Computed values

formula & symmetry & functional & calculated bandgap [eV] & measured \\
\hline
AgHg2GaF8 & C2/m & HSE06 & 1.74 & - \\
Y2WO6 & P2_12_12_1 & HSE06 & 4.83 & - \\
PSeCl & C2/m & HSE06 & 2.64 & - \\
CsK2AgBr4 & Cmcm & HSE06 & 4.32 & - \\
FrScF4 & Cmcm & r2SCAN & 6.54 & - \\
Li2CuF5 & C2/c & HSE06 & 3.74 & - \\
cobalt blue (CoAl2O4) & - & HSE06 & 5.10 & CoAl2O4 (Fd-3m): band gap = 3.9 eV (powder, nanostructure, diffuse reflectance) \\
ordered Ta0.25Nb0.75Cr2 & P3m1 & r2SCAN & 0.00 & - \\
Y2PtAgGa4 & Amm2 & r2SCAN & 0.00 & - \\
Eu2O2(CO3) & Cmcm & HSE06 & 3.27 & - \\
Na2SrV3O9 & P21/c & r²SCAN+U & 2.06 & - \\
Ti4BCl6 & P-42_1m & HSE06 & 0.70 & - \\
Mn2Ni9Al & P4/mmm & r2SCAN & 0.00 & - \\
TlPbFeF6 & P3 & HSE06 & 3.78 & - \\
LiCe3(PO4)4 & P1 & r²SCAN+U & 0.10 & - \\
Hf2ZnGe & P2_1/m & r2SCAN & 0.00 & - \\
LaCoS3 & Pnma & r2SCAN & 0.36 & - \\
SrIrCu3 & Cmcm & r2SCAN & 0.00 & - \\
PuBr3Cl & Imma & HSE06 & 1.73 & - \\
Ba2As6O11 & P-1 & HSE06 & 4.48 & - \\
Rb2BaP2O7 & R32 & HSE06 & 5.96 & - \\
Sn5Te7 & C2/m & HSE06 & 0.00 & - \\
Ba2SrBi2 & Ibam & HSE06 & 0.79 & - \\
Ag4Bi2O5 & Pnna & HSE06 & 2.84 & - \\